First-principles data

formula & symmetry & system & functional & remark & result & experimental value \\
\hline
rhombohedral Ge$_{5}$SSe$_{2}$Te$_{2}$ & R3m, rhombohedral & - & GGA-PBEsol & - & volume 23.0 Å^3/atom & - \\
CuNbO3 & C2/m & +0.8% biaxial strain in the (001) plane & DD-r2SCANH & - & computed energy gap 2.44 eV & unstrained CuNbO3 (C2/m): band gap = 2.0 eV \\
Na2InSbI6 & R3 & - & GGA-PBEsol & without LO-TO splitting & highest phonon wavenumber at q = 0 (without LO–TO splitting) 146 cm-1 & - \\
tetragonal Rh$_{4}$ZrHfMg$_{2}$ & P4/mmm, tetragonal & - & r²SCAN & - & a-axis length 4.490 angstrom; length of lattice vector c 6.343 angstrom; density 9.480 g cm⁻³; avg. NN distance r$_{NN}$ 2.745 angstrom & - \\
rhombohedral CoFe$_{3}$MnSc & R3m, rhombohedral & - & MACE-MPA-0 (machine-learned potential) & - & formation energy per atom -0.09 eV/atom & - \\
tetragonal TiTa$_{2}$ & I4/mmm, tetragonal & - & MS-PBEl & - & volume 17.6 Å^3/atom & - \\
tetragonal Rh$_{2}$LuCa & P4/mmm, tetragonal & - & HSE & - & computed energy gap 0.00 eV & - \\
tetragonal Na$_{2}$CsBN$_{2}$ & I4/mmm, tetragonal & - & PET-MAD-S 1.6 (machine-learned potential) & - & bulk modulus 43 GPa & - \\
tetragonal SnSi$_{2}$Ge$_{3}$ & I$\bar{4}$m2, tetragonal & +2% uniaxial strain along [001] & PET-OMat-S (machine-learned potential) & - & volume 24.6 Å^3/atom & - \\
Ga2Al2P3Bi & P3m1 & - & GGA-PBEsol & - & density of states within about 0.2 eV of the Fermi energy 0.158 states/eV per atom; Voigt–Reuss–Hill shear modulus 27.53 GPa; Young's modulus (Voigt–Reuss–Hill average) 72.95 GPa; stiffness matrix element C11 104.4 GPa; stiffness matrix element C12 55.86 GPa; stiffness matrix element C13 43.88 GPa & - \\
beta-LiAl & Fd-3m & +2.25% biaxial strain in the (110) plane & r2SCAN+D3(BJ)-ATM & doubtful: the differences between the cells may be largely numerical noise or rounding & direction-averaged ρλ 40.43 10⁻¹⁶ Ω m² & - \\
L12 Co$_{3}$Ta & - & -0.75% biaxial strain in the (001) plane & rev-vdW-DF2 & - & density of states within about 0.2 eV of the Fermi energy 0.909 states/eV per atom; Fermi velocity averaged over the Fermi surface 2.637 10⁵ m/s; E(ε) − E(0) 1.684 meV per atom; average of the two in-plane principal stresses (tension taken as positive) -3.140 GPa & - \\